Calculated properties

D019 Ti₃Sn
functional: DFT-r2SCAN
enthalpy of formation: -0.3 eV atom⁻¹

WHfN₂ in No. 187
functional: DFT-r2SCAN
enthalpy of formation: -1.0 eV atom⁻¹

rocksalt boron phosphide
functional: PBEsol+D3(BJ)
enthalpy of formation: 0.5 eV atom⁻¹
experiment: BP (F-43m): formation enthalpy = -115.5 kJ/mol (298 K, fluorine combustion calorimetry)

ordered Ti₀.₂₅Zr₀.₇₅N in No. 139
functional: MACE-MPA-0 (machine-learned potential)
enthalpy of formation: -1.7 eV atom⁻¹

ZrMoC2 in P-6m2
functional: DFT (LDA)
remark: doubtful: it includes the strain energy of another functional's geometry
enthalpy of formation: -0.5 eV atom⁻¹

ordered K₀.₅Na₁.₅O in No. 224
functional: SCAN
enthalpy of formation: -1.3 eV atom⁻¹

cubic Laves phase ZrMo₂
functional: DFT-PBE
enthalpy of formation: -0.1 eV atom⁻¹
experiment: formation enthalpy = -17.4 kJ/mol (powder, high-temperature direct synthesis calorimetry)

ordered Mg₀.₅Hg₀.₅S in No. 115
functional: RPBE+SOC
remark: doubtful: it includes the strain energy of another functional's geometry
enthalpy of formation: -0.6 eV atom⁻¹

ZrNbC₂ in No. 123, 1/1 superlattice
functional: DFT-PBEsol
enthalpy of formation: -0.8 eV atom⁻¹

HgBeS2 in R3m
functional: DFT-PBEsol
enthalpy of formation: -0.5 eV atom⁻¹

Ru₂Ti₃ in No. 139
functional: DFT-PBEsol
enthalpy of formation: -0.6 eV atom⁻¹

TiNbN₂ in No. 187
functional: PET-OMat-S (machine-learned potential)
enthalpy of formation: -1.3 eV atom⁻¹

Sc₃PtAu₂ in No. 164
functional: DFT-PBEsol
enthalpy of formation: -0.9 eV atom⁻¹

ordered Sc₀.₅In₀.₅N in No. 123
functional: PET-MAD-S 1.6 (machine-learned potential)
enthalpy of formation: -1.0 eV atom⁻¹

KScO₂ in No. 166
functional: DFT (LDA)
enthalpy of formation: -3.1 eV atom⁻¹

TiCoCu₂ in No. 99
functional: DFT-PBEsol
enthalpy of formation: -0.1 eV atom⁻¹

W3Ag in Pm-3m
functional: PBE+SOC
enthalpy of formation: 0.6 eV atom⁻¹

CaMg₂SbAs in No. 156, 3/3 superlattice
functional: DFT-PBEsol
enthalpy of formation: -0.8 eV atom⁻¹

MgGeO3 in R-3c
functional: PBE+D3(BJ)
remark: doubtful: it includes the strain energy of another functional's geometry
enthalpy of formation: -2.0 eV atom⁻¹
experiment: MgGeO3 (phase not stated): formation enthalpy = -1208.3 kJ/mol (298 K)

ordered Sr₀.₅Ca₀.₅Mg₂Sb₂ in No. 12
functional: AM05
enthalpy of formation: -0.7 eV atom⁻¹

HfTaC₂ in No. 123
functional: revPBE
enthalpy of formation: -0.8 eV atom⁻¹

Sr2ZnAs2 in I4/mmm
functional: WC
remark: doubtful: it includes the strain energy of another functional's geometry
enthalpy of formation: -0.8 eV atom⁻¹

breithauptite (nickel antimonide)
functional: DFT-PBE
enthalpy of formation: -0.3 eV atom⁻¹
experiment: formation enthalpy = -66.2 kJ/mol, or -0.343 eV/atom (γ)

Sr₂ZnN₂ in No. 139
functional: WC
remark: doubtful: it includes the strain energy of another functional's geometry
enthalpy of formation: -0.6 eV atom⁻¹

AgCuSn₂ in No. 156
functional: revPBE+D3(BJ)
remark: doubtful: it includes the strain energy of another functional's geometry
enthalpy of formation: 0.2 eV atom⁻¹

alpha-ThSi2-type calcium disilicide
functional: DFT-r2SCAN
enthalpy of formation: -0.4 eV atom⁻¹
experiment: CaSi2 (R-3m): formation enthalpy = -151 kJ/mol

Li₅Zr₂ in No. 166
functional: DFT-PBEsol
enthalpy of formation: 0.4 eV atom⁻¹

Ru2RhNi in P3m1
functional: DFT (LDA)
enthalpy of formation: 0.0 eV atom⁻¹

NbTiMo in No. 107
functional: SevenNet-l3i5 (machine-learned potential)
enthalpy of formation: -0.1 eV atom⁻¹

Ta₃VC₄ in No. 65
functional: SevenNet-l3i5 (machine-learned potential)
enthalpy of formation: -0.6 eV atom⁻¹

SrLa3Bi2 in Immm
functional: vdW-DF
remark: doubtful: it includes the strain energy of another functional's geometry
enthalpy of formation: -0.7 eV atom⁻¹

magnesium germanium arsenide (MgGeAs₂) in No. 156
functional: SCAN
enthalpy of formation: -0.2 eV atom⁻¹